Calculated properties

| compound | symmetry | functional | V/N [Å³/atom] | experiment |
|---|---|---|---|---|
| InGaAl₂O₆ | R3, no. 146 | GGA-PBEsol | 9.7 | - |
| scheelite-type YVO4 | I41/a | GGA-PBEsol | 11.6 | YVO4 (I41/amd): volume = 13.28 Å³/atom (diffraction) |
| AuPd₃In | Cm, no. 8 | GGA-PBE | 17.2 | - |
| Bi3Sb | Fm-3m | GGA-PBEsol | 29.1 | - |
| MgCdPbO₄ | Imma, no. 74 | MACE-MPA-0 (machine-learned potential) | 13.8 | - |
| Zn3O2S | Imm2 | PBE+D3(BJ) | 14.3 | - |
| CoC₂N₂S₂ | C2/m, no. 12 | DFT-LDA | 13.8 | volume = 16.55 Å³/atom (2 K, diffraction) |
| VS | Pnma | SevenNet-0 (machine-learned potential) | 13.5 | volume = 14.11 Å³/atom (diffraction) |
| beta-platinum(II) iodide | P2₁/c, no. 14 | optB88-vdW | 33.4 | - |
| Al₆AsP₅ | P31m, no. 157 | GGA-PBE | 21.3 | - |
| HfMoN₂ | P6̄m2, no. 187 | GGA-PBEsol | 10.7 | - |
| pyrite palladium diselenide | - | MACE-MPA-0 (machine-learned potential) | 20.4 | PdSe2 (Pbca): volume = 21.20 Å³/atom (diffraction) |